- AgCl in P63mc: DFT-LDA volume 24 Å³ per atom; vs measured: AgCl (Fm-3m): volume = 21.33 Å³/atom (diffraction)
- BePbSTe in R3m, -2.4% uniaxial strain along [11-20]: rev-vdW-DF2 (remark: doubtful) density of states within about 0.2 eV of the Fermi level 0.266 states/eV per atom
- Ni2PAs in P-6m2, hexagonal, +1% (0001) biaxial strain: DFT (PBEsol) lattice constant a 3.532 Å, lattice constant c 4.869 Å, density 7.050 g/cm³, mean distance to the nearest neighbour 2.365 Å, shortest distance from Ni to its first shell of neighbours 2.355 Å, longest distance from Ni to its first shell of neighbours 2.511 Å
- beta-Si3N4, -0.5% (0001) biaxial strain: PBEsol+D3(BJ) energy relative to the unstrained cell 0.900 meV/atom, mean in-plane stress, positive in tension -2.785 GPa
- Ag2InGaS4 in I-4, +3.6% shear strain between [001] and [100]: DFT (PBE) calculated smallest direct gap 0.613 eV
- CdZnSSe in P3m1, trigonal, +1.5% (0001) biaxial strain: DFT (r2SCAN) lattice constant a 4.120 Å, lattice constant c 13.32 Å, density 4.897 g/cm³, mean distance to the nearest neighbour 2.465 Å, shortest distance from Zn to its first shell of neighbours 2.332 Å, longest distance from Zn to its first shell of neighbours 2.499 Å
- MoSTe in R3m: PBE+D3(BJ) formation energy -0.6 eV per atom
- W3MoS6Se2 in Imm2, orthorhombic, -2% (010) biaxial strain: MS2 calculated band gap 1.0 eV
- 1T-SnSe2 in P-3m1, trigonal: HSE06@PBE calculated band gap 0.9 eV; vs measured: band gap = 1.2 eV (300 K, optical absorption)
- Mn6Ga2CN in P4/mmm, tetragonal, [001] axis strained uniaxially by -0.75%: DFT (PBE) density of states within about 0.2 eV of the Fermi level 0.747 states/eV per atom, spin polarisation near the Fermi level -36.74 %, largest spin moment on one atom 1.324 μB, energy relative to the unstrained cell 0.750 meV/atom, uniaxial stress, positive in tension -3.163 GPa
- WMo2 in Fmmm, +1% biaxial strain in the (100) plane: DFT (PBE) density of states within about 0.2 eV of the Fermi level 0.558 states/eV per atom, mean Fermi velocity 7.395 10⁵ m/s, energy relative to the unstrained cell 5.013 meV/atom, mean in-plane stress, positive in tension 5.195 GPa
- MgZnTi2O6 in R3: DFT (PBEsol) volume 10 Å³ per atom
- rock-salt InTe: DFT-LDA (remark: doubtful) energy relative to the P63/mmc structure -14.30 meV/atom
- orthorhombic PdSn, +1% (010) biaxial strain: DFT (PBEsol) longest distance from Sn to its first shell of neighbours 2.807 Å, strain normal to the (010) plane -1.584 %
- Mg4SnSiO8 in C2/m: rigid-ion Morse (force field) lowest optical phonon at the zone centre (negative if imaginary) 55.18 cm⁻¹
- MnFeNiAl in F-43m, cubic: MACE-MPA-0 (machine-learned potential) volume 12 Å³ per atom
- HfZrGe2O8 in Pmm2, orthorhombic: DFT (PBEsol) calculated band gap 1.0 eV
- Na2LaNdO4 in I-4m2, tetragonal: DFT (PBEsol) (remark: doubtful: the run may have ended in a false, metastable or unconverged electronic or spin state) formation energy -2.7 eV per atom
- KScTi2O6 in Amm2, orthorhombic: DFT (r2SCAN) density 3.866 g/cm³, mean distance to the nearest neighbour 1.969 Å, lattice constant a 7.657 Å, lattice constant b 5.440 Å, lattice constant c 5.687 Å, mean distance from the Ti site to its 6 nearest neighbours 1.973 Å
- Zr3TaS8 in P2/m, monoclinic: r2SCAN+D3(BJ) formation energy -1.7 eV per atom
- TiO2 in Fd-3m, +3% biaxial strain in the (001) plane: DFT (PBE) density 1.769 g/cm³, mean distance to the nearest neighbour 1.828 Å, shortest distance from Ti to its first shell of neighbours 1.828 Å, longest distance from Ti to its first shell of neighbours 1.828 Å, strain normal to the (001) plane -4.734 %; vs measured: unstrained TiO2 (rutile, P42/mnm): density = 4.3 g/cm³
- Sb2SeTe2, sheet, -1.5% uniaxial strain along a shortest lattice vector: DFT (r2SCAN) mean distance to the nearest neighbour 2.943 Å, height between the outermost atoms 7.285 Å, shortest distance from Sb to its first shell of neighbours 2.802 Å, longest distance from Sb to its first shell of neighbours 3.169 Å, transverse strain in the plane 0.440 %
- HfB in Fm-3m, cubic, using the HfC cell parameters: TPSS density of states within about 0.2 eV of the Fermi level 0.484 states/eV per atom, mean Fermi velocity 7.386 10⁵ m/s
- CdI2-type MgCl2, +1.5% (0001) biaxial strain: DFT-LDA hole mass (harmonic mean over directions) 1.018 m_e, energy relative to the unstrained cell 2.232 meV/atom, mean in-plane stress, positive in tension 1.302 GPa
- PbZrO3 in Amm2, +2.4% biaxial strain in the (001) plane, other dimensions held: DFT (PBE) mean distance to the nearest neighbour 2.122 Å, shortest distance from Zr to its first shell of neighbours 2.036 Å, longest distance from Zr to its first shell of neighbours 2.287 Å
- PbCl2 in P3m1, trigonal: r2SCAN+rVV10 elastic constant C33 15.36 GPa, elastic constant C44 9.65 GPa, Poisson's ratio (Hill average) 0.324; vs measured: PbCl2 (orthorhombic, Pnma): Poisson's ratio = 0.342 (298 K, Hill average of single-crystal constants, Brillouin scattering elastic constants)
- Ga2TeSe in P-6m2, hexagonal, -2.4% (0001) biaxial strain: PBE+D3(BJ) (remark: without LO-TO splitting) highest zone-center phonon 299 cm⁻¹
- CSi7 in Cm, monoclinic: DFT (PBEsol) volume 17 Å³ per atom
- In2GaAlN4 in P3m1: DFT (PBE) volume 14 Å³ per atom
- KNaSbNbO6 in Pmmm, orthorhombic: HSE06@PBE calculated smallest direct gap 3.846 eV
- VWO5 in Amm2: CHGNet 0.3.0 (machine-learned potential) (remark: without LO-TO splitting) highest zone-center phonon 763 cm⁻¹
- wurtzite InP in P63mc: LAK volume 27 Å³ per atom; vs measured: InP (F-43m): volume = 25.41 Å³/atom (diffraction)